Computed values

Formula & Symmetry & Case & Theory & Remark & Result & lab value \\
\hline
TiCe$_2$O$_6$ & P-3m1 & - & GGA-PBE & - & theoretical E$_g$ 1.14 eV & - \\
PbTaSe$_2$ & P-6m2 & -3% uniaxial strain along [11-20], other dimensions held & GGA-PBEsol & - & DOS within ~0.2 eV of E$_F$ 0.405 states/eV per atom; mean Fermi velocity ⟨v$_F$⟩ 5.063 10⁵ m/s; σ$_{uniaxial}$ (tensile > 0) -4.610 GPa & - \\
BaTiSe2H2 & Pmm2 & - & PET-OMat-S (machine-learned potential) & - & volume 17.4 Å^3/atom & - \\
AlIn$_2$As$_3$ & I-4m2 & - & LDA & - & volume 25.5 Å^3/atom & - \\
In$_3$Ga$_2$P$_5$ & Imm2 & - & LDA & - & theoretical minimum direct band gap 0.825 eV & - \\
Zn$_6$S$_2$Se$_3$Te & Cm & - & PET-OMat-S (machine-learned potential) & without LO-TO splitting & top zone-centre optical mode 299 cm^-1 & - \\
TiSnPb$_2$O$_6$ & Pmm2 & +4.5% shear strain between [100] and [010] & GGA-PBE & doubtful & harmonic mean of the directional hole effective masses 0.687 m₀ & - \\
Zn$_5$CdO$_6$ & P3m1 & -1.5% biaxial strain in the (0001) plane, other dimensions held & PBE+D3 & - & theoretical minimum direct band gap 0.285 eV & - \\
EuB$_6$ & Pm-3m & - & GGA-PBEsol & - & lowest zone-center optical phonon frequency (negative if imaginary) 140.5 cm^-1 & - \\
monoclinic ZrO$_2$ & - & - & HSE06@PBE & - & theoretical E$_g$ 5.58 eV & band gap 5.5 eV \\
Au2SO4 & Fddd & - & PBE+D3 & doubtful: it includes the strain energy of another functional's geometry & formation energy -0.49 eV per atom & - \\
ZrZn3 & Pm-3m & - & LDA & - & volume 15.5 Å^3/atom & - \\
HfSi & Cmmm & on the lattice of TiSi & GGA-PBEsol & - & lowest zone-center optical phonon frequency (negative if imaginary) 176.8 cm^-1 & - \\
OsCs$_2$Br$_6$ & Fm-3m & - & MACE-MPA-0 (machine-learned potential) & - & lowest zone-center optical phonon frequency (negative if imaginary) 27.74 cm^-1 & - \\
Co$_2$BaP$_2$ & I4/mmm & - & GGA-PBEsol & - & net magnetic moment μ 0.13 μB per atom & - \\
Ag6MnO4 & P42/nmc & - & PBE+U & - & net magnetic moment μ 0.00 μB per atom & - \\
Al$_5$W$_2$Ta$_3$ & P4/mmm & on the lattice of Ta3W2Ru5 & GGA-PBEsol & - & DOS within ~0.2 eV of E$_F$ 0.817 states/eV per atom & - \\
NbTiO$_4$ & I-4m2 & +1.6% biaxial strain in the (001) plane, other dimensions held & GGA-PBE & - & net magnetic moment μ 0.11 μB per atom & - \\
W$_3$Ta$_3$N$_4$ & P4mm & +2.25% uniaxial strain along [001] & r²SCAN+rVV10 & - & DOS within ~0.2 eV of E$_F$ 0.249 states/eV per atom & - \\
BiCa$_2$Br & P-6m2 & - & LDA & - & formation energy -1.37 eV per atom & - \\
Al$_2$CuNi & R3m & - & GGA-PBE & - & bulk resistivity × MFP, c direction 10.36 10⁻¹⁶ Ω m² & - \\
AlP & F-43m & on the lattice of AlAs & LDA & - & theoretical minimum direct band gap 2.356 eV & unstrained AlP (zincblende, F-43m): smallest direct gap 3.62 eV (298 K) \\
SrBaOSe & P4/mmm & at 4 GPa & GGA-PBEsol & - & theoretical E$_g$ 1.49 eV & - \\
Ga2TeSe & P-6m2 & +1.2% biaxial strain in the (0001) plane & LDA & - & theoretical E$_g$ 0.00 eV & GaTe0.5Se0.5 (alloy, monoclinic, C2/m): band gap 1.8 eV (nanostructure, photoluminescence) \\
SnC & P6$_3$mc & - & HSE06@PBE & - & theoretical E$_g$ 1.63 eV & - \\
AlSc$_5$N$_6$ & P31m & - & PET-OMAD-S (machine-learned potential) & - & formation energy -1.83 eV per atom & - \\
WMoS2Se2 & Cm & +1% biaxial strain in the (100) plane & PBE0@PBE & - & theoretical minimum direct band gap 2.218 eV & WMoS2Se2 (alloy, P63/mmc): optical gap 1.74 eV (nanostructure, UV-Vis absorbance) \\
MoNbS$_3$Se & P3m1 & at 2 GPa & rev-vdW-DF2 & - & DOS within ~0.2 eV of E$_F$ 0.470 states/eV per atom & - \\
W$_2$LiO$_4$ & Fd-3m & at 9 GPa & r²SCAN & - & theoretical E$_g$ 0.00 eV & - \\
Mn$_3$CaTe$_4$ & P-3m1 & - & PET-OMat-S (machine-learned potential) & not the ground state; without LO-TO splitting & top zone-centre optical mode 206 cm^-1 & - \\
ZnCdSSe & P3m1 & - & MACE-MPA-0 (machine-learned potential) & - & bulk modulus 53 GPa & - \\
CoCdF$_4$ & Cmmm & +1.5% shear strain between [001] and [100] & PBEsol+U & - & net magnetic moment μ 0.50 μB per atom & - \\